Simulation summary

crystal & space group & case & theory & remark & result & expt. \\
\hline
GeSc$_{2}$SeTe$_{3}$ & Imm2, orthorhombic & +3% uniaxial deformation along [001] & GGA-PBEsol & - & volume 27.3 Å3/atom & - \\
Al$_{2}$O$_{6}$SrTi & Imm2, orthorhombic & - & revTPSS & - & calculated smallest direct gap 2.222 eV & - \\
Al$_{2}$Ga$_{2}$N$_{3}$P & Amm2, orthorhombic & Amm2-ordered & MACE-MPA-0 (machine-learned potential) & - & formation energy from the elements -0.66 eV/atom & - \\
BeMgO$_{2}$ & P3m1, trigonal & - & HSE & - & calculated electronic band gap 5.54 eV & - \\
W2MoTaN4 & P3m1 & -1.2% uniaxial strain along [1-100] & GGA-PBEsol & - & mean density of states in a window of roughly ±0.2 eV centred on E$_{F}$ 0.317 states/eV per atom; strain-induced change in total energy 2.543 meV atom⁻¹; tension-positive uniaxial stress -6.656 GPa & - \\
MoS$_{2}$Se$_{6}$W$_{3}$ & P3m1, trigonal & - & PBE+D3(BJ) & - & calculated smallest direct gap 1.033 eV & - \\
Pt2Ni2SiGe3 & Pm & +1.2% uniaxial strain along [010] & GGA-PBE & - & mean density of states in a window of roughly ±0.2 eV centred on E$_{F}$ 0.331 states/eV per atom; strain-induced change in total energy 0.734 meV atom⁻¹; tension-positive uniaxial stress 1.240 GPa & - \\
CoO$_{3}$Zn & R$\bar{3}$, rhombohedral & uniaxial ε_[0001] = +1%, ε$_{⊥}$ = 0 & GGA-PBEsol & - & largest local spin magnetic moment μ$_{spin}$ 0.659 μB; strain-induced change in total energy 0.358 meV atom⁻¹; tension-positive uniaxial stress 2.455 GPa & - \\
Ge$_{7}$Ni$_{8}$Si & Pm, monoclinic & - & GGA-PBEsol & - & cell length a 5.319 angstrom; length of lattice vector b 3.415 angstrom; c-axis length 11.42 angstrom; mass density 8.052 g/cm3; average nearest-neighbor distance 2.318 angstrom; conventional unit-cell parameter β 90.04 degrees & - \\
B20 GeRu & - & +2% equibiaxial strain in (111) & GGA-PBEsol & doubtful: the gap is so narrow that the bands may be crossed or inverted & calculated smallest direct gap 0.194 eV & unstrained GeRu (B20 cubic, P213): band gap 0.15 eV (ceramic, electrical resistivity) \\
Ge$_{3}$O$_{8}$Si & C2/m, monoclinic & -1.6% uniaxial deformation along [001] & GGA-PBEsol & - & volume 9.0 Å3/atom & - \\
iron monoboride & Pnma, orthorhombic & - & GGA-PBEsol & - & volume 7.7 Å3/atom & volume 8.23 Å³/atom (300 K, diffraction) \\